Calculations on PbCrO(BO3) in Pnma (transition: Néel) with HSE06 fit to orders (remark: from a doubtful fit) yield a Weiss temperature θ from exchange constants fitted to HSE06 spin-configuration energies of -9 K. Experimentally, it has a Curie-Weiss temperature of -45 K.
With HSE06 fit to orders, we obtain for Cd2MnTe3 in P3m1 (transition: Néel) a Weiss temperature θ from exchange constants fitted to HSE06 spin-configuration energies of -180 K.
With HSE06 fit to orders, we obtain for V3Si2O8 in Cmce (transition: Néel) a Weiss temperature θ from exchange constants fitted to HSE06 spin-configuration energies of -721 K.
Calculations on V3MoO6 in R3 (transition: Néel) with HSE06 fit to orders yield a Weiss temperature θ from exchange constants fitted to HSE06 spin-configuration energies of -529 K.
Calculations on LuWO4 in P2/c (transition: Néel) with HSE06 fit to orders yield a Weiss temperature θ from exchange constants fitted to HSE06 spin-configuration energies of -24 K.
With HSE06 fit to orders, we obtain for CuAl2Cr3S8 in R3m (transition: Néel) a Weiss temperature θ from exchange constants fitted to HSE06 spin-configuration energies of 75 K.
Calculations on BaCaFe4O7 in Cc (transition: Néel) with HSE06 fit to orders yield a Weiss temperature θ from exchange constants fitted to HSE06 spin-configuration energies of -619 K.
With HSE06 fit to orders, we obtain for Mn3WO6 in R-3 (transition: either) a Weiss temperature θ from exchange constants fitted to HSE06 spin-configuration energies of -113 K.